First-principles data

[GGA-PBE] tetragonal copper (I4/mmm): average DOS within approximately ±0.2 eV of the Fermi level = 0.311 states/eV per atom, average electron speed at the Fermi level = 10.64 10⁵ m/s
[GW (G₀W₀@LDA)] cubic CsPbBr3 (Pm-3m), +5.4% shear strain between [001] and [110]: calculated band gap = 2.39 eV
[MACE-MPA-0 (machine-learned potential)] tetragonal intermetallic La2RuAl8 (P4/mmm) (remark: without LO-TO splitting): highest-frequency Γ mode without LO–TO splitting = 348 1/cm
[SevenNet-0 (machine-learned potential)] tetragonal manganese selenogallate (I-42m), -2.4% biaxial strain in the (001) plane, other dimensions held: E_strain = 7.935 meV atom⁻¹, average in-plane stress (tensile positive) = -2.206 GPa
[MACE-MPA-0+D3(BJ) (machine-learned potential)] H2CdO2 (P-3m1), -1.5% uniaxial strain along [0001] (remark: without LO-TO splitting): highest-frequency Γ mode without LO–TO splitting = 3714 1/cm; vs measured: unstrained H2CdO2 (P-3m1): highest zone-centre phonon 3607 cm⁻¹ (powder, infrared absorption)
[rev-vdW-DF2] WMoS4 (Pmma): effective mass of electrons = 0.62 m_0
[LDA] orthorhombic hafnium germanate (Cmmm): hole effective mass (harmonic mean over directions) = 1.615 m_0
[GGA-PBEsol] orthorhombic hafnium titanium tungsten silicide (Hf2TiWSi8) (C222), +2.25% shear strain between [001] and [100]: average DOS within approximately ±0.4 eV of the Fermi level = 0.305 states/eV per atom